First-principles data

We ran r2SCAN+rVV10 on Hf16CsSi16Sb8Te8 (space group C2/m) and found that its volume is 23.6 Å³ per atom.
When Hg5Cd5Te2Se2S6 (space group I-4) is calculated with r2SCAN+rVV10, the volume is 27.5 Å³ per atom.
We ran DFT-r2SCAN on Ti10Au3N9 (space group P4mm) and found that its volume is 11.2 Å³ per atom.
When Hf2CdSrO6 (space group Pmc21) is calculated with DFT-r2SCAN, the volume is 13.0 Å³ per atom.
When Cd2Ta2O7 (space group Fd-3m) is calculated with r2SCAN+U, the volume is 12.8 Å³ per atom. As measured, it has a volume of 12.71 Å³/atom (diffraction).
We ran r2SCAN+rVV10 on HgMgTe2 (space group R3m) and found that its volume is 34.0 Å³ per atom.
When CaSc7V7O28(SO4) (space group I222) is calculated with DFT-HSE06, the volume is 11.8 Å³ per atom.
When NbTlO3 (space group R3m) is calculated with DFT-r2SCAN, the volume is 13.9 Å³ per atom.
We ran r2SCAN+rVV10 on Ti2AlSe4 (space group C2/m) and found that its volume is 19.5 Å³ per atom.
We ran r2SCANh on GaBe8Zn3Te12 (space group P1) and found that its volume is 24.6 Å³ per atom.
We ran DFT-r2SCAN on AlRu3Co2Zr4Sc8 (space group Immm) and found that its volume is 19.9 Å³ per atom.
We ran DFT-r2SCAN on Ba8Mo8O31(O2) (space group P1) and found that its volume is 16.5 Å³ per atom.
When CdNa2GeS4 (space group I-4) is calculated with r2SCAN+rVV10, the volume is 24.2 Å³ per atom.
We ran DFT-r2SCAN on PdCu6 (space group R-3m) and found that its volume is 12.0 Å³ per atom.
When CaGaAlSi (space group Cmcm) is calculated with DFT-r2SCAN, the volume is 20.1 Å³ per atom.
When TeSe2 (space group C2) is calculated with r2SCAN+rVV10, the volume is 28.8 Å³ per atom.
When AlAs2O6 (space group P63) is calculated with DFT-r2SCAN, the volume is 12.4 Å³ per atom.
When Zn5I2O12 (space group R3) is calculated with DFT-r2SCAN, the volume is 10.7 Å³ per atom.
When CoLi2N (space group P-3m1) is calculated with DFT-r2SCAN, the volume is 10.8 Å³ per atom.
We ran DFT-r2SCAN on HgAg (space group Pmma) and found that its volume is 19.6 Å³ per atom.
When Ag23PbCdO32P7 (space group P1) is calculated with r2SCANh, the volume is 13.8 Å³ per atom.
When Mg9Sb2AsN3 (space group Cmmm) is calculated with r2SCAN+rVV10, the volume is 15.8 Å³ per atom.
We ran DFT-r2SCAN on W2HoTlO8 (space group C2/c) and found that its volume is 13.2 Å³ per atom.
When UPb2O5 (space group Pbcn) is calculated with HSE06+D3, the volume is 17.4 Å³ per atom.